{"compound": "B2 TlBr", "method": "LDA", "lattice constant a [Å]": 3.839, "expt.": "a = 3.968 Å (CsCl type)"}
{"compound": "1T-TiSe2", "method": "PBEsol", "lattice constant a [Å]": 3.471, "cell parameter along the c axis [Å]": 5.965, "expt.": "a = 3.541, c = 5.986 Å (CdI2 type)"}
{"compound": "NiTa2O6", "space_group": "P42/mnm", "method": "BLYP", "lattice constant a [Å]": 4.826, "cell parameter along the c axis [Å]": 9.211, "expt.": "a = 4.7, c = 9.1 Å (trirutile)"}
{"compound": "cerussite (PbCO3)", "space_group": "Pnma", "method": "optB88-vdW", "lattice constant a [Å]": 6.112, "b-axis length [Å]": 5.223, "cell parameter along the c axis [Å]": 8.539, "expt.": "a = 6.141, b = 5.179, c = 8.492 Å (diffraction, on the paper's own axes)"}
{"compound": "1T-PtS2", "method": "r2SCAN0", "lattice constant a [Å]": 3.511, "cell parameter along the c axis [Å]": 5.818, "expt.": "a = 3.54, c = 5.02 Å (CdI2 type (C6))"}
{"compound": "chalcopyrite AgAlTe2", "method": "vdW-DF-cx", "lattice constant a [Å]": 6.324, "cell parameter along the c axis [Å]": 12.095, "expt.": "a = 6.309, c = 11.85 Å (chalcopyrite, 298 K)"}
{"compound": "ZrSi2", "space_group": "Cmcm", "method": "r2SCAN", "lattice constant a [Å]": 3.687, "b-axis length [Å]": 14.868, "cell parameter along the c axis [Å]": 3.666, "expt.": "a = 3.706, b = 14.735, c = 3.672 Å (diffraction, on the paper's own axes)"}
{"compound": "trigonal CsTa3O6(SeO3)2", "space_group": "P-3m1", "method": "RPBE", "lattice constant a [Å]": 5.629, "cell parameter along the c axis [Å]": 11.389, "expt.": "a = 5.515, c = 10.571 Å (293 K, diffraction)"}
{"compound": "orthorhombic BaSO4", "space_group": "Pnma", "method": "LDA", "lattice constant a [Å]": 8.730, "b-axis length [Å]": 5.312, "cell parameter along the c axis [Å]": 7.020, "expt.": "a = 8.886, b = 5.455, c = 7.16 Å (single crystal, 300 K, single-crystal X-ray diffraction, on the paper's own axes)"}
{"compound": "InSb2S4Cl", "space_group": "C2/m", "method": "r2SCAN+rVV10", "lattice constant a [Å]": 19.934, "b-axis length [Å]": 3.849, "cell parameter along the c axis [Å]": 11.530, "unit-cell angle β [°]": 118.35, "expt.": "a = 19.877, b = 3.852, c = 11.484 Å (293 K, X-ray diffraction, on the paper's own axes)"}
{"compound": "SrCd2Sb2", "space_group": "P-3m1", "method": "r2SCAN", "lattice constant a [Å]": 4.750, "cell parameter along the c axis [Å]": 7.878, "expt.": "a = 4.709, c = 7.822 Å (diffraction)"}
{"compound": "monoclinic BaAl4Se7", "space_group": "Pc", "method": "vdW-DF-cx", "lattice constant a [Å]": 7.639, "b-axis length [Å]": 6.506, "cell parameter along the c axis [Å]": 14.642, "unit-cell angle β [°]": 121.25}
{"compound": "rhombohedral ScCl3", "space_group": "R-3", "method": "r2SCAN+D3", "lattice constant a [Å]": 6.355, "cell parameter along the c axis [Å]": 17.656, "expt.": "a = 6.39, c = 17.82 Å (DO5)"}
{"compound": "tetragonal TlSe", "method": "r2SCANh", "lattice constant a [Å]": 8.137, "cell parameter along the c axis [Å]": 7.060, "expt.": "a = 8.04, c = 7.01 Å (TlSe type)"}
{"compound": "β-LiGaO2", "method": "MS2", "lattice constant a [Å]": 5.394, "b-axis length [Å]": 6.348, "cell parameter along the c axis [Å]": 5.010, "expt.": "a = 5.406, b = 6.38, c = 5.013 Å (beta, orthorhombic, Pna2_1 setting, X-ray powder diffraction, on the paper's own axes)"}
{"compound": "monoclinic InCl3", "space_group": "C2/m", "method": "PBE+D3", "lattice constant a [Å]": 6.466, "b-axis length [Å]": 11.183, "cell parameter along the c axis [Å]": 6.351, "unit-cell angle β [°]": 109.39, "expt.": "a = 6.415, b = 11.09, c = 6.292 Å (229.99 K, X-ray diffraction, on the paper's own axes)"}
{"compound": "monoclinic GaCl3", "space_group": "C2/m", "method": "PBE", "lattice constant a [Å]": 12.896, "b-axis length [Å]": 7.745, "cell parameter along the c axis [Å]": 7.604, "unit-cell angle β [°]": 127.43}
{"compound": "C15 HfZn2", "method": "LDA", "lattice constant a [Å]": 7.143, "expt.": "a = 7.32 Å (experimental value quoted from Drašner and Blažina)"}
{"compound": "cubic Ta", "space_group": "Im-3m", "method": "BLYP", "lattice constant a [Å]": 3.353, "expt.": "a = 3.306 Å (cubic, powder)"}
{"compound": "tetragonal Ba3InS4Cl", "space_group": "I4/mcm", "method": "PBEsol", "lattice constant a [Å]": 8.258, "cell parameter along the c axis [Å]": 14.322, "expt.": "a = 8.361, c = 14.381 Å (296 K, diffraction)"}
{"compound": "monoclinic NaH3Se2O6", "space_group": "P21/c", "method": "PBEsol", "lattice constant a [Å]": 5.758, "b-axis length [Å]": 4.789, "cell parameter along the c axis [Å]": 11.583, "unit-cell angle β [°]": 118.06}
{"compound": "rhombohedral CsIO3", "space_group": "R3m", "method": "HSEsol", "lattice constant a [Å]": 6.532, "cell parameter along the c axis [Å]": 7.961, "expt.": "a = 6.605, c = 8.087 Å (296 K, diffraction)"}
{"compound": "K4Ge(P2S6)2", "space_group": "C2/c", "method": "PBE0", "lattice constant a [Å]": 12.682, "b-axis length [Å]": 8.114, "cell parameter along the c axis [Å]": 23.577, "unit-cell angle β [°]": 101.59}
{"compound": "Fe2(SeO3)3", "space_group": "P63/m", "method": "PBE+U", "lattice constant a [Å]": 8.160, "cell parameter along the c axis [Å]": 7.500, "expt.": "a = 7.872, c = 7.326 Å (293 K, diffraction)"}